pyrochlore Pr<sub>2</sub>Zr<sub>2</sub>O<sub>7</sub> by r²SCAN, Reuss's bound at 300 K -> Reuss bulk modulus at 300 K by r2SCAN 166.2 GPa
Zr<sub>2</sub>TiC<sub>3</sub> (P-3m1, No. 164) by r²SCAN, Reuss's bound at 300 K -> Reuss bulk modulus at 300 K by r2SCAN 229.1 GPa
TiVN (P4/nmm, No. 129) by r²SCAN, Reuss's bound at 300 K -> Reuss bulk modulus at 300 K by r2SCAN 233.0 GPa
ScTi<sub>3</sub>N<sub>4</sub> (Cmmm, No. 65) by r²SCAN, Reuss's bound at 300 K -> Reuss bulk modulus at 300 K by r2SCAN 262.1 GPa
Ca<sub>6</sub>ZrO<sub>8</sub> (Fm-3m, No. 225) by r²SCAN, Reuss's bound at 300 K -> Reuss bulk modulus at 300 K by r2SCAN 102.8 GPa
HfMoGe (Pnma, No. 62) by r²SCAN, Reuss's bound at 300 K -> Reuss bulk modulus at 300 K by r2SCAN 181.9 GPa
BaCa<sub>2</sub>O<sub>3</sub> (P-3m1, No. 164) by r²SCAN, Reuss's bound at 300 K -> Reuss bulk modulus at 300 K by r2SCAN 92.0 GPa
BiSc<sub>3</sub>Te<sub>2</sub> (Immm, No. 71) by r²SCAN+rVV10, Reuss's bound at 300 K -> Reuss bulk modulus at 300 K by r2SCAN 64.0 GPa
HgZnTe2 (P-4m2) by r²SCAN+rVV10, Reuss's bound at 300 K -> Reuss bulk modulus at 300 K by r2SCAN 46.3 GPa
ZrInSn (Cmcm) by r²SCAN, Reuss's bound at 300 K -> Reuss bulk modulus at 300 K by r2SCAN 84.2 GPa
Nb<sub>3</sub>C (Pmmn, No. 59) by r²SCAN, Reuss's bound at 300 K -> Reuss bulk modulus at 300 K by r2SCAN 199.4 GPa
NaCl-type HfC by r²SCAN, Reuss's bound at 300 K -> Reuss bulk modulus at 300 K by r2SCAN 238.6 GPa [experiment: bulk modulus 242 GPa (B1 NaCl, 298 K)]
WGeAs (C2/m, No. 12) by r²SCAN, Reuss's bound at 300 K -> Reuss bulk modulus at 300 K by r2SCAN 157.5 GPa
TiV<sub>2</sub>C<sub>2</sub> (Immm, No. 71) by r²SCAN, Reuss's bound at 300 K -> Reuss bulk modulus at 300 K by r2SCAN 199.8 GPa
La<sub>2</sub>Au<sub>3</sub>Sb (Pmm2, No. 25) by r²SCAN+rVV10, Reuss's bound at 300 K -> Reuss bulk modulus at 300 K by r2SCAN 74.0 GPa
Sr2MgAg2 (C2/c) by r²SCAN, Reuss's bound at 300 K -> Reuss bulk modulus at 300 K by r2SCAN 30.8 GPa
Sr<sub>3</sub>Ga<sub>3</sub>N<sub>5</sub> (P-1, No. 2) by r²SCAN, Reuss's bound at 300 K -> Reuss bulk modulus at 300 K by r2SCAN 97.6 GPa
Zr<sub>2</sub>Ru<sub>5</sub>SiB<sub>2</sub> (P4/mbm, No. 127) by r²SCAN, Reuss's bound at 300 K -> Reuss bulk modulus at 300 K by r2SCAN 251.5 GPa
Zr<sub>3</sub>Se (P4<sub>2</sub>/n, No. 86) by r²SCAN, Reuss's bound at 300 K -> Reuss bulk modulus at 300 K by r2SCAN 116.3 GPa
Sr<sub>2</sub>Zn<sub>5</sub>Ga<sub>3</sub> (P4mm, No. 99) by r²SCAN, Reuss's bound at 300 K -> Reuss bulk modulus at 300 K by r2SCAN 55.0 GPa
Zr<sub>5</sub>Sn<sub>3</sub> (P6<sub>3</sub>/mcm, No. 193) by r²SCAN+rVV10, Reuss's bound at 300 K -> Reuss bulk modulus at 300 K by r2SCAN 110.0 GPa
GaTi3N2 (P63/mmc) by r²SCAN, Reuss's bound at 300 K -> Reuss bulk modulus at 300 K by r2SCAN 187.4 GPa
Y<sub>2</sub>SbSe (R-3m, No. 166) by r²SCAN, Reuss's bound at 300 K -> Reuss bulk modulus at 300 K by r2SCAN 68.1 GPa
Y<sub>5</sub>BiTe<sub>5</sub> (C2/m, No. 12) by r²SCAN+rVV10, Reuss's bound at 300 K -> Reuss bulk modulus at 300 K by r2SCAN 50.2 GPa
orthorhombic GdScO<sub>3</sub> by r²SCAN, Reuss's bound at 300 K -> Reuss bulk modulus at 300 K by r2SCAN 168.8 GPa
chalcopyrite MgSiAs<sub>2</sub> (I-42d, No. 122) by r²SCAN, Reuss's bound at 300 K -> Reuss bulk modulus at 300 K by r2SCAN 63.7 GPa
YHf<sub>2</sub>N<sub>3</sub> (P-3m1, No. 164) by r²SCAN, Reuss's bound at 300 K -> Reuss bulk modulus at 300 K by r2SCAN 231.7 GPa
Sc<sub>2</sub>BiTe (Pbcm, No. 57) by r²SCAN+rVV10, Reuss's bound at 300 K -> Reuss bulk modulus at 300 K by r2SCAN 63.2 GPa
cubic Laves phase CaNi<sub>2</sub> by r²SCAN, Reuss's bound at 300 K -> Reuss bulk modulus at 300 K by r2SCAN 93.7 GPa
ordered inverse spinel Zn<sub>2</sub>SnO<sub>4</sub> (P4<sub>1</sub>22, No. 91) by r²SCAN, Reuss's bound at 300 K -> Reuss bulk modulus at 300 K by r2SCAN 158.0 GPa [experiment: Zn2SnO4 (inverse cubic spinel, Fd-3m): bulk modulus 150 GPa (300 K, high-pressure synchrotron powder XRD)]
La<sub>2</sub>Zr<sub>2</sub>O<sub>7</sub> (Fd-3m, No. 227) by r²SCAN, Reuss's bound at 300 K -> Reuss bulk modulus at 300 K by r2SCAN 162.9 GPa [experiment: bulk modulus 171 GPa (pyrochlore, 298 K, value for fully dense material, ultrasonic pulse-echo)]
quadruple perovskite CaCu<sub>3</sub>Ti<sub>4</sub>O<sub>12</sub> by r²SCAN, Reuss's bound at 300 K -> Reuss bulk modulus at 300 K by r2SCAN 216.7 GPa [experiment: bulk modulus 212 GPa (powder, energy-dispersive X-ray diffraction to 46 GPa at room temperature)]